DFT results

Al2BN2Sb (P3m1) / r²SCAN+rVV10 / ΔHf -0.60 eV atom⁻¹
CoNi₁₂Cu₃ (P4/mmm) / HSE06 hybrid DFT / ΔHf 0.02 eV atom⁻¹
MgAlBr6 (Fm-3m) / rSCAN (remark: doubtful: it includes the strain energy of another functional's geometry) / ΔHf -1.12 eV atom⁻¹
CdIrNiGa (F-43m) / vdW-DF-C09 / ΔHf -0.09 eV atom⁻¹
germanium diselenide (GeSe₂) (Pa-3) / r²SCAN+rVV10 / ΔHf -0.05 eV atom⁻¹; vs lab value: GeSe2 (P21/c): formation enthalpy = -102 kJ/mol, or -0.353 eV per atom (by combustion calorimetry in fluorine)
YSc2Ga2N5 (R3m) / DFT (PBEsol) / ΔHf -1.21 eV atom⁻¹
ZrSn₂S₃Se₃ (R3) / HSE06 hybrid DFT (remark: doubtful: it includes the strain energy of another functional's geometry) / ΔHf -0.75 eV atom⁻¹
Pd₂Pt₂Si (Cmmm) / PET-OMat-S (machine-learned potential) / ΔHf -0.46 eV atom⁻¹
Lu₂ZnGe₂ (Immm) / r2SCAN meta-GGA / ΔHf -0.66 eV atom⁻¹
Zr2SbP (P63/mmc) / N12 / ΔHf -1.27 eV atom⁻¹
CrGa (P4/nmm) / r2SCAN meta-GGA / ΔHf 0.16 eV atom⁻¹
Cr6InSi (Pm-3) / DFT-LDA (remark: doubtful: it includes the strain energy of another functional's geometry) / ΔHf 0.01 eV atom⁻¹
Cr2Ir (C2/m) / PET-OMat-S (machine-learned potential) / ΔHf -0.04 eV atom⁻¹
SrPtGe (P2₁3) / DFT-LDA / ΔHf -0.91 eV atom⁻¹
In3GaSe4 (P3m1) / r²SCAN+D4 / ΔHf -0.65 eV atom⁻¹
SnGaH₅ (Immm) / SevenNet-l3i5 (machine-learned potential) / ΔHf 0.30 eV atom⁻¹
ordered Rb₂Se₀.₂₅S₀.₂₅Te₀.₅ (P2/m) / PET-OMat-S (machine-learned potential) / ΔHf -1.01 eV atom⁻¹
Cu₂TiTe₃ (P2₁/m) / r2SCAN meta-GGA (remark: doubtful: it includes the strain energy of another functional's geometry) / ΔHf -0.48 eV atom⁻¹
Ca₄Hf₃TiO₁₁ (Pm) / MACE-MPA-0 (machine-learned potential) / ΔHf -3.31 eV atom⁻¹
Ti2V2SSe7 (P3m1) / rev-vdW-DF2 / ΔHf -0.89 eV atom⁻¹
Ba6TiO8 (Fm-3m) / SevenNet-l3i5 (machine-learned potential) / ΔHf -2.60 eV atom⁻¹
Mg₂Pt₉Ir (P4/mmm) / optB86b-vdW / ΔHf -0.36 eV atom⁻¹
Mg₃Zn₃S₅Se (P1) / HSE06 hybrid DFT (remark: doubtful: it includes the strain energy of another functional's geometry) / ΔHf -1.22 eV atom⁻¹
Pb₅SnSe₆ (P-3m1) / optB86b-vdW (remark: doubtful: it includes the strain energy of another functional's geometry) / ΔHf -0.57 eV atom⁻¹